Computed values

At the PET-OMAD-S (machine-learned potential) level, InGa2PAs2 in Imm2, No. 44 shows a formation energy of -0.29 eV per atom. According to PBE+D3, a sheet of As2Te3 (+1.6% biaxial strain in its plane) has an electron affinity of 4.41 eV. According to DFT (PBE), A7 Sb (under uniaxial strain of +1.5% in the [0001] direction, other dimensions fixed) has an energy relative to the unstrained cell of 0.736 meV/atom and a uniaxial stress, positive in tension of 0.507 GPa. At the PET-MAD-S 1.6 (machine-learned potential) level, ScYGaN3 in C2/c, No. 15 shows a formation energy of -1.36 eV per atom. At the DFT (PBEsol) level, NbP in Fm-3m, No. 225 shows a volume of 15.8 Å³ per atom. According to GFN1-xTB (tight binding), Mo3ReS8 in P-6m2, No. 187 (remark: doubtful: it relaxed to a cell whose proportions differ from the given one's by over 8%) has a volume of 17.7 Å³ per atom. At the DFT (PBE) level, Pb7S4Se3 in R-3m, No. 166 (under uniaxial strain of -3% in the [11-20] direction) shows a volume of 27.9 Å³ per atom. At the rev-vdW-DF2 level, HfPtS2Te2 in Pm, No. 6 (+2% biaxial strain in (001), no Poisson relaxation) (remark: doubtful: the gap is so narrow that the bands may be crossed or inverted) shows a calculated band gap of 0.02 eV. At the CHGNet 0.3.0 (machine-learned potential) level, BaCoSO in Cmcm (+1.5% uniaxial strain along [010]) shows a volume of 20.3 Å³ per atom. At the DFT (PBEsol) level, Sc2Ni2SnS in R3m (-2% biaxial strain in the (0001) plane) shows an energy relative to the unstrained cell of 9.201 meV/atom and a mean in-plane stress, positive in tension of -4.331 GPa. At the SevenNet-0+D3(BJ) (machine-learned potential) level, PbTaSbO6 in F-43m, No. 216 shows a volume of 13.9 Å³ per atom. According to PBE+D3(BJ), WMo3Se3Te5 in Pm (-3% biaxial strain in the (001) plane) has a volume of 22.1 Å³ per atom. According to GFN1-xTB (tight binding), ordered Si0.5Sn0.5 in P63mc, No. 186 has a shear modulus (Hill average) of 22.95 GPa, a Young's modulus (Hill average) of 61.44 GPa, an energy relative to the Pmma structure of 182.8 meV/atom, a Poisson's ratio (Hill average) of 0.338, a Vickers hardness (empirical estimate) of 3.466 GPa and a longitudinal speed of sound in a polycrystal of 4.602 km/s. At the SevenNet-0 (machine-learned potential) level, ZrNi4Zn in F-43m (+1.6% uniaxial strain along [001]) shows a volume of 13.0 Å³ per atom. At the r2SCAN meta-GGA level, InAl2P3 in P3m1, No. 156 (applied [0001]–[1-100] shear of +1.2%) shows a calculated smallest direct gap of 2.290 eV. According to PBE+SOC, Ta2AsP in Imm2 (-1% biaxial strain in the (001) plane) has a density of states within about 0.2 eV of the Fermi level of 0.120 states/eV per atom. At the GW (G0W0 from PBE) level, ordered Ga0.5Al0.5N in Pmn21, No. 31 (under biaxial strain of +1.6% in the (001) plane) shows a calculated band gap of 3.90 eV. At the DFT (PBE) level, Mn2Cu7P3 in P-3c1, No. 165 shows a largest spin moment on one atom of 2.720 μB. Experimentally, HfO2 (monoclinic, P21/c) at ambient pressure has a highest zone-centre phonon of 774 cm⁻¹ (highest Raman-active mode, Raman spectroscopy). At the DFT (PBEsol) level, monoclinic HfO2 in P21/c (at 6 GPa) (remark: without LO-TO splitting) shows a highest zone-center phonon frequency of 779 cm⁻¹. In the lab, MnPt (P4/mmm) shows a volume of 13.79 Å³/atom (diffraction). At the r²SCAN+rVV10 level, B2 MnPt in Pm-3m (remark: not the ground state) shows a volume of 14.9 Å³ per atom. Measurements on unstrained ZrO2 (tetragonal, P42/nmc) find a band gap of 5.8 eV. At the GW (G0W0 from PBE) level, ZrO2 in P42/nmc (-4.5% biaxial strain in the (100) plane) shows a calculated band gap of 5.16 eV. Experiment gives Rh (Fm-3m) at ambient pressure a volume of 13.75 Å³/atom (diffraction). According to MS2, fcc Rh (at p = 10 GPa) has a volume of 13.2 Å³ per atom. At the PET-OMat-S (machine-learned potential) level, RuNi3Si8 in C2/m, No. 12 shows a shear modulus (Hill average) of 41.08 GPa, a Young's modulus (Hill average) of 113.4 GPa, a Poisson's ratio (Hill average) of 0.380, a longitudinal speed of sound in a polycrystal of 6.498 km/s, a transverse speed of sound in a polycrystal of 2.855 km/s and an elastic Debye temperature of 400.3 K. In experiments on BaFe2P2 (I4/mmm) at ambient pressure, a = 3.844 Å (single crystal, single-crystal X-ray diffraction). According to DFT (PBEsol), BaFe2P2 in I4/mmm (at 2.5 GPa) has a lattice constant a of 3.754 Å, a lattice constant c of 11.90 Å, a density of 6.157 g/cm³ and a mean distance to the nearest neighbour of 2.388 Å.